DFT results

Calculations on IrCo2Ni2 intermetallic (C2/m) with PET-OMat-S (machine-learned potential) yield a volume of 11.7 Å³/atom.
Calculations on Ag5 As2 Cu1 S8 (C2) with SevenNet-0 (machine-learned potential) yield a volume of 22.5 Å³/atom.
With MACE-MPA-0 (machine-learned potential), we obtain for PbSb2O6 (lead metaantimonate) (P-31m) (at 7.5 GPa) a volume of 14.1 Å³/atom. Measurements on PbSb2O6 (P-31m) at ambient pressure find a volume of 14.54 Å³/atom (diffraction).
Calculations on Zr8V (I4/mmm) (+1.5% biaxial strain in the (001) plane) with r²SCAN yield a volume of 22.4 Å³/atom.
Calculations on O (oxygen) (P42/mnm) (at 4.5 GPa) with rVV10 (remark: doubtful: two programs disagree under rVV10) yield a volume of 12.7 Å³/atom.
Calculations on TiPd2Ag4 intermetallic (C2/m) (at 10 GPa) with GGA-PBEsol yield a volume of 14.9 Å³/atom.
With SevenNet-l3i5 (machine-learned potential), we obtain for Ti2Co3Cu2 intermetallic (R3m) a volume of 12.6 Å³/atom.
With MACE-MPA-0 (machine-learned potential), we obtain for Pt7Ni intermetallic (Fm-3m) (-3% uniaxial strain along [111]) a volume of 15.1 Å³/atom.